Calculated properties

crystal & symmetry & system & experimental value & theory & remark & result \\
\hline
AgCu$_3$O$_2$ (silver copper oxide) & R$\bar{3}$m & - & - & GGA-PBEsol & - & effective mass of electrons 0.79 m_0 \\
Ni2AsBr & P-6m2 & at 10 GPa & - & GGA-PBEsol & - & volume strain ε$_V$ -8.653 % \\
Na$_2$O (sodium oxide) & Pnma & [100] axis strained uniaxially by +2% & - & DFT-LDA & - & effective mass of electrons 0.28 m_0 \\
TiPdSi2 & P21/m & at 6 GPa & - & optB88-vdW & - & computed band-gap energy 0.00 eV \\
ScGaAlN3 & Imm2 & - & - & r2SCAN+rVV10 & - & m$_h$* (harmonic average over directions) 0.506 m_0 \\
ZrSi3O8 & C2/m & - & - & rigid-ion Morse (force field) & - & volume per atom 9.4 Å³ per atom \\
intermetallic TiTa$_2$Al$_9$ & Fmmm & +1% (001) biaxial strain & - & GGA-PBEsol & - & min. optical phonon freq. at Γ (imag. as negative) 97.60 cm-1 \\
GaAl2SbAs2 & P3m1 & - & - & GGA-PBE & - & C$_{44}$ 30.61 GPa; Poisson's ratio (Voigt–Reuss–Hill average) 0.252; theoretical Vickers hardness (H$_v$, empirical model) 5.082 GPa; longitudinal acoustic velocity (polycrystalline average) 4.894 km s⁻¹; shear sound speed (polycrystalline) 2.818 km s⁻¹; elastic Debye temperature θ$_D$ 315.2 K \\
intermetallic Nb$_3$W$_2$Mo & P3m1 & [11$\bar{2}$0] axis strained uniaxially by +0.8% & - & PET-OMat-S (machine-learned potential) & - & strain energy 0.501 meV/atom; uniaxial stress (+ tensile, − compressive) 1.176 GPa \\
monoclinic HfO$_2$ & - & under an applied pressure of 7.5 GPa & HfO2 (monoclinic, P21/c) at ambient pressure: smallest direct gap 5.61 eV (powder, 300 K, diffuse reflectance) & WC & - & computed minimum direct band gap 4.447 eV \\
rock-salt TiC & Fm$\bar{3}$m & under an applied pressure of 2.5 GPa & TiC (Fm-3m) at ambient pressure: volume 10.13 Å³/atom (diffraction) & AM05 & - & volume per atom 9.8 Å³ per atom \\
ReMo$_3$S$_4$Se$_4$ & P$\bar{6}$m2 & -1% (0001) biaxial strain & - & PBE+D3(BJ) & - & magnetization M 0.04 μB per atom \\
IrRhAl2 & P4/mmm & +1% biaxial strain in the (001) plane & - & r²SCAN & - & strain component in the direction normal to (001) -0.787 % \\
Ti2Si3C5 & P3m1 & +2.4% uniaxial strain along [1-100] & - & GGA-PBE & - & ⟨ε$_⊥$⟩ -0.508 % \\
intermetallic Ti$_3$Pb & P6$_3$/mmc & +1.2% (0001) biaxial strain & - & GGA-PBEsol & - & D(E) averaged from about 0.2 eV below to about 0.2 eV above E$_F$ 1.162 states/eV per atom; strain energy 2.887 meV/atom; ⟨σ$_∥$⟩ (tension positive) 2.379 GPa \\
cubic WO$_3$ & - & - & WO3 (P21/c): electron mass 0.9 m_e (298 K, approximate value) & r²SCAN & doubtful & effective mass of electrons 0.26 m_0 \\
InGaP2 & Cm & +0.75% uniaxial strain along [100] & - & PET-OMat-S (machine-learned potential) & - & volume per atom 23.7 Å³ per atom \\
ordered PbS$_{0.25}$Se$_{0.25}$Te$_{0.5}$ & Pm, No. 6 & - & - & rev-vdW-DF2 & - & average distance from the Pb site to its 3 nearest neighbors 3.051 Å \\
Cd$_2$BiCl (cadmium bismuth chloride) & R3m & - & - & r²SCAN & - & D(E) averaged from about 0.2 eV below to about 0.2 eV above E$_F$ 0.196 states/eV per atom; mean carrier speed at the Fermi energy 3.863 10⁵ m/s \\
CoFe & Cmmm & - & Fe0.5Co0.5 (B2, Pm-3m): ordered moment 3 μB (for Fe, ordered alloy, approximate value, polarised neutron diffraction) & GGA-PBEsol & - & D(E) averaged from about 0.2 eV below to about 0.2 eV above E$_F$ 0.858 states/eV per atom; mean carrier speed at the Fermi energy 3.673 10⁵ m/s; spin polarisation in the vicinity of the Fermi level -63.88 %; highest spin moment of any atom 2.625 μB; relative total energy (Amm2 phase taken as zero) 0.36 meV/atom \\
HfTiCN & P4/mmm & [001] axis strained uniaxially by -1.6% & - & DFT-LDA & - & D(E) averaged from about 0.2 eV below to about 0.2 eV above E$_F$ 0.297 states/eV per atom; mean carrier speed at the Fermi energy 6.542 10⁵ m/s \\
MgCoTe$_2$ (magnesium cobalt telluride) & P$\bar{4}$m2 & - & - & r²SCAN & not the ground state; doubtful & magnetization M 0.70 μB per atom \\
PbGe2SiO8 & Cmmm & on the lattice of SnGe2SiO8 & - & HSE06@PBE & - & computed band-gap energy 3.05 eV \\
Rb5Cl4I & P4/mmm & - & - & r²SCAN & doubtful & m$_h$* (harmonic average over directions) 1.047 m_0 \\